With r2SCAN+U, we obtain for monoclinic V₄SiO₉ [Pc] a net magnetization of 0.00 μ_B/atom.

With DFT-r2SCAN, we obtain for monoclinic Nb₃In₆Si [C2/m] a net magnetization of 0.00 μ_B/atom.

Calculations on tetragonal Ag₂MgSnSe₄ [I4̄2m] with r2SCAN+rVV10 yield a mass density of 5.19 g cm⁻³, an E_hull (compound itself excluded from the hull) of 32 meV per atom and a cohesive energy of 3.35 eV/atom.

With DFT-r2SCAN, we obtain for orthorhombic CoAgGe [Pnma] a mass density of 9.21 g cm⁻³, an E_hull (compound itself excluded from the hull) of 228 meV per atom, a cohesive energy of 3.67 eV/atom and a DOS at the Fermi level of 0.28 per eV per atom.

Calculations on hexagonal HfZrCo₄Si₂ [P6̄m2] with DFT-r2SCAN yield a maximum local magnetic moment of 1.09 μ_B, a μ0M of 0.00 T, a spin polarization ratio at the Fermi energy (absolute value) of 0.00 % and an E(lowest non-FM order) − E(FM) of -11 meV per magnetic atom.

With DFT-r2SCAN, we obtain for orthorhombic Ca₃Zr₄As₃ [Cmmm] a calculated band gap of 0.00 eV.

Calculations on LiNi8Si2 [Immm] with DFT-r2SCAN yield a mass density of 7.51 g cm⁻³, an E_hull (compound itself excluded from the hull) of 87 meV per atom, a cohesive energy of 4.62 eV/atom and a DOS at the Fermi level of 0.68 per eV per atom.

Calculations on cubic Sc₃Ti₁₂MnC₁₆ [Im3̄m] with DFT-r2SCAN yield a formation energy from the elements of -0.76 eV/atom.

Calculations on tetragonal Li₃Hf₂Cu₃ [P4/mmm] with DFT-r2SCAN yield a K0 of 33 GPa.

With DFT-r2SCAN, we obtain for Ba7Mo4Tc4O24 [P-43m] a net magnetization of 0.15 μ_B/atom.

Calculations on tetragonal MnCr₂O₆ [P4₂/mnm] with r2SCAN+U yield a calculated band gap of 0.00 eV.

Measurements on Y2Ti2O7 (Fd-3m) find a formation enthalpy of -3870 kJ/mol (powder, 298.15 K, oxide melt solution calorimetry). With the RPA on formation and cohesion (on r2SCAN's orbitals), we obtain for Y2Ti2O7 [C2/m] (remark: from hcp Ti) an ACFDT-RPA formation energy of -3.54 eV/atom.

Calculations on monoclinic Sr₂Hf₂S₇(101) [C2/m] with r2SCAN+rVV10 (remark: perhaps lowered by a distortion) yield a surface energy σ of 0.53 J m⁻².

Calculations on tetragonal chromium antimonate [I4₁md] with r2SCAN+U yield an atomic volume of 10.8 A^3/atom.

Calculations on triclinic HfTa₂W₄ [P1] with DFT-r2SCAN yield an E_hull (compound itself excluded from the hull) of 59 meV per atom and a DOS at the Fermi level of 0.49 per eV per atom.

Calculations on monoclinic La₂PtO₅ [C2/c] with DFT-r2SCAN yield an atomic volume of 13.8 A^3/atom.

With DFT-r2SCAN, we obtain for zincblende aluminium antimonide a net magnetization of 0.00 μ_B/atom.

With DFT-r2SCAN, we obtain for tetragonal Cs₂MgNbTe₄ [I4̄2m] a maximum local magnetic moment of 0.68 μ_B and a μ0M of 0.00 T.

With r2SCAN+rVV10, we obtain for rhombohedral IrSF [R3̄] a mass density of 8.99 g cm⁻³, an E_hull (compound itself excluded from the hull) of 36 meV per atom and a cohesive energy of 4.82 eV/atom.

Calculations on triclinic CaAl₂TaS₆ [P1̄] with DFT-r2SCAN yield a calculated minimum direct band gap of 0.61 eV.

With r2SCAN+rVV10, we obtain for MgPdInSb3 [P21] a net magnetization of 0.00 μ_B/atom.

Calculations on tetragonal Ba₃Mn₂Cu₄As₂Te₄ [I4/mmm] with r2SCAN+rVV10 yield an atomic volume of 24.6 A^3/atom.

Calculations on triclinic LiSi₃BO₈ [P1] with DFT-r2SCAN yield a mass density of 2.59 g cm⁻³, an E_hull (compound itself excluded from the hull) of 35 meV per atom and a cohesive energy of 6.25 eV/atom.

Calculations on hexagonal KHgAs(112̄0) [P6₃/mmc] with r2SCAN+rVV10 yield a surface energy σ of 0.51 J m⁻².